## Al4NP2Bi in Pmm2, #25
N12 results
remark: doubtful: it relaxed to a cell whose proportions differ from the given one's by over 8%
N(E) within ~0.2 eV of EF: 0.305 states/eV per atom

## ordered Ta0.5Nb0.5W0.5Mo0.5 in F-43m, #216
WC results
N(E) within ~0.2 eV of EF: 0.624 states/eV per atom
average Fermi velocity: 7.549 10⁵ m/s

## Hf3NbCN3 in Pm-3m, #221
DFT-HSE06 results
N(E) within ~0.2 eV of EF: 0.285 states/eV per atom

## ordered CaHf0.5Zr0.5Sb0.5P1.5 in Pm, #6, -0.5% biaxial strain in the (001) plane
TASK results
N(E) within ~0.2 eV of EF: 0.097 states/eV per atom

## fluorite-type nickel disilicide, -0.75% biaxial strain in the (110) plane
DFT-PBEsol results
N(E) within ~0.2 eV of EF: 0.297 states/eV per atom
average Fermi velocity: 6.431 10⁵ m/s
direction-averaged Drude plasma frequency: 5.485 eV
direction-averaged ρλ: 13.06 10⁻¹⁶ Ω m²
E_strained − E_unstrained: 1.110 meV per atom
mean in-plane stress σ∥ (positive = tensile): -1.938 GPa
observed: unstrained NiSi2 (Fm-3m): plasma energy = 4.6 eV (Drude fit to optical constants)

## Zr2MoN in Immm, #71
HISS results
N(E) within ~0.2 eV of EF: 0.539 states/eV per atom
average Fermi velocity: 3.469 10⁵ m/s

## ZrTe2 in R-3m
EV93 results
N(E) within ~0.2 eV of EF: 0.305 states/eV per atom

## ordered SrMg0.5Zn0.5 in P4/mmm, #123, +1.12% shear strain between [100] and [001]
DFT-PBEsol results
N(E) within ~0.2 eV of EF: 0.751 states/eV per atom
average Fermi velocity: 4.287 10⁵ m/s
E_strained − E_unstrained: 0.304 meV per atom
shearing stress: 0.268 GPa

## Hf2VW in Fm-3m, #225
DFT-HSE06 results
N(E) within ~0.2 eV of EF: 0.973 states/eV per atom
degree of spin polarisation around EF: 40.89 %
maximum site-projected spin moment: 2.647 Bohr magnetons

## PtSSe in R-3m, #166
DFT (LDA) results
N(E) within ~0.2 eV of EF: 0.152 states/eV per atom

## PdNiO2 in R-3m, #166, +1% biaxial strain in the (0001) plane, other dimensions held
r2SCAN-L results
N(E) within ~0.2 eV of EF: 0.623 states/eV per atom
average Fermi velocity: 2.938 10⁵ m/s
E_strained − E_unstrained: 2.096 meV per atom
mean in-plane stress σ∥ (positive = tensile): 3.601 GPa

## HfTa in Fd-3m, #227, on the lattice of HfW
DFT-r2SCAN results
N(E) within ~0.2 eV of EF: 1.403 states/eV per atom
average Fermi velocity: 4.737 10⁵ m/s